Calculated properties

Crystal & Space group & Case & Theory & Remark & Mean atomic volume [Å³/atom] & experiment \\
\hline
MnCrF$_{6}$ & No. 148 & - & GGA-PBEsol & - & 12.0 & - \\
NbWMoSe$_{6}$ & No. 8 & - & GFN1-xTB (tight binding) & - & 18.4 & - \\
PbGe2Si5 & Pmm2 & +2.4% uniaxial strain along [001] & PET-OMAD-S (machine-learned potential) & - & 22.9 & - \\
HfTe$_{3}$Se & No. 40 & - & optB88-vdW & - & 30.7 & - \\
Nb$_{8}$AlCo$_{3}$Mo$_{4}$ & No. 221 & - & BEEF-vdW & - & 16.1 & - \\
Cd$_{3}$S$_{2}$Te & No. 8 & - & r²SCAN & - & 28.5 & - \\
Mg3Pt2In2 & R-3m & - & BEEF-vdW & - & 20.0 & - \\
Pb3Ge5Se2Te6 & Cm & +1% uniaxial strain along [100] & GGA-PBEsol & - & 27.8 & - \\
GeSi$_{8}$C & No. 160 & -3% uniaxial strain along [11-20] & r²SCAN & - & 18.1 & - \\
IrNi6AgAl8 & Cmmm & - & GGA-PBEsol & - & 12.4 & - \\
SbBTe & No. 166 & - & r²SCAN+rVV10 & - & 21.2 & - \\
K$_{2}$CAs$_{2}$ & No. 139 & - & r²SCAN & - & 37.7 & - \\
TaNbSe & P4mm & P4mm order with 54% unlike pairs & r²SCAN+D3(BJ) & - & 18.7 & - \\
ReNi4 & I4/m & - & r²SCAN & - & 11.2 & - \\
SrIn$_{4}$Ge$_{3}$ & No. 123 & - & revTPSS & - & 24.8 & - \\
CZGS & #40 & -3% biaxial strain in the (001) plane & HSE & doubtful: the cell may not be fully relaxed & 18.7 & - \\
Co4Al2Si3Ge & Cm & at 10 GPa & optPBE-vdW & - & 12.1 & - \\
VZnGa & P63/mmc & - & GGA-PBEsol & - & 13.8 & - \\
Ni2Cu7Sn3 & Imm2 & - & r²SCAN+rVV10 & - & 13.4 & - \\
rock-salt CdS & Fm-3m & - & GGA-PBEsol & - & 19.8 & CdS (F-43m): volume = 24.81 Å³/atom (diffraction) \\
CaPtP & No. 26 & - & r²SCAN & - & 19.7 & - \\
Pb$_{4}$Hf$_{3}$O$_{10}$ & No. 139 & - & r²SCAN & - & 14.6 & - \\
Ni$_{7}$AlGe$_{2}$ & No. 139 & +0.75% biaxial strain in the (001) plane & r²SCAN & - & 12.3 & - \\
Ta$_{5}$Nb$_{3}$Mn$_{4}$In$_{4}$ & No. 107 & at 7.5 GPa & SevenNet-0 (machine-learned potential) & doubtful: it relaxed to a cell whose proportions differ from the given one's by over 8% & 16.4 & - \\